First-principles data

cubic ErNbAl4 (space group F-43m)
functional: B3PW91
volume: 17.6 Å³/atom

Cs2KAgF6 (space group Fm-3m)
functional: OFR2
volume: 19.0 Å³/atom
experiment: volume = 19.31 Å³/atom (diffraction)

wurtzite cadmium oxide
functional: AM05
volume: 16.2 Å³/atom
experiment: CdO (Fm-3m): volume = 12.94 Å³/atom (diffraction)

orthorhombic BaPdSi3 (space group Fmm2)
functional: PET-OMat-S (machine-learned potential)
volume: 20.2 Å³/atom